Simulation summary

## RbTl2UBr6 in R3
r²SCAN+U results
volume: 41.8 Å3/atom

## CaLaNiZn in #38
DFT (r2SCAN) results
volume: 24.4 Å3/atom

## Ba<sub>2</sub>RhIrGa<sub>6</sub> in #12
DFT (r2SCAN) results
volume: 22.1 Å3/atom

## Rb<sub>4</sub>UPu<sub>3</sub>Te<sub>8</sub> in #166
r²SCAN+rVV10 results
volume: 38.7 Å3/atom

## RhSi<sub>4</sub>As<sub>4</sub> in #1
DFT (r2SCAN) results
volume: 19.2 Å3/atom

## Fe<sub>2</sub>RuGe in #47
DFT (r2SCAN) results
volume: 12.8 Å3/atom

## Ta3Mn in Immm
DFT (r2SCAN) results
volume: 16.1 Å3/atom

## KBaRhH<sub>6</sub> in #216
DFT (r2SCAN) results
volume: 14.3 Å3/atom

## NbRh4Zn3 in P4/mmm
DFT (r2SCAN) results
volume: 13.9 Å3/atom

## LaNi4Al in Cmmm
DFT (r2SCAN) results
volume: 14.6 Å3/atom

## NaPO<sub>3</sub> in #2
DFT (r2SCAN) results
volume: 12.6 Å3/atom
observed: NaPO3 (P21/c): volume = 13.00 Å³/atom (diffraction)

## YSc12In3 in P4/mmm
DFT (r2SCAN) results
volume: 24.2 Å3/atom